RPBE run on spinel Co3O4 (remark: without LO-TO splitting) finished: highest optical phonon frequency at Γ = 604 1/cm [measured: highest zone-centre phonon 691 cm⁻¹ (normal cubic spinel, Raman)]
RPBE run on trirutile Ta2CoO6 finished: static relative permittivity = 42.4 [measured: static permittivity 29 (microwave dielectric measurement)]
PBE+D3 run on h-MnHoO3 finished: bulk modulus K = 162 GPa
PBE+D3 run on tetragonal Pd2EuSi2 (#139) (remark: without LO-TO splitting) finished: highest optical phonon frequency at Γ = 388 1/cm [measured: highest zone-centre phonon 339 cm⁻¹ (tetragonal ThCr2Si2-type, single crystal, 300 K, Raman scattering)]
r2SCAN run on ulexite (NaCaB5O6(OH)6·5H2O) finished: formation energy = -1.73 eV per atom
HSEsol run on cubic Cu3N (#221) finished: average volume per atom = 13.4 A^3/atom [measured: volume 13.87 Å³/atom (diffraction)]
BLYP run on Ba2ZnWO6 (Fm-3m) finished: formation energy = -2.54 eV per atom
r2SCAN+D3 run on triclinic NbBr5 (#2) finished: average volume per atom = 31.1 A^3/atom [measured: volume 30.28 Å³/atom (215 K, diffraction)]
HSE06 run on carlinite (Tl2S) (remark: it relaxed far from the starting structure) finished: formation energy = -0.37 eV per atom [measured: Tl2S (R-3): formation enthalpy -22.7 kcal/mol (298 K)]
optB88-vdW run on spinel FeCr2S4 (Fd-3m) finished: longitudinal sound velocity = 5.93 km/s, transverse acoustic velocity = 3.19 km/s, Debye temperature = 410 K [measured: Debye temperature 250 K (cubic spinel, Moessbauer Debye temperature, Moessbauer spectroscopy)]
r2SCANh run on cubic Y2O3 (#206) finished: formation energy = -3.89 eV per atom [measured: formation enthalpy -1905.3 kJ/mol (298 K)]
r2SCAN run on NbCo3 (P63mc) finished: site-resolved spin magnetic moment of Nb = 0.30 μ_B, site-resolved spin magnetic moment of Co = 1.82 μ_B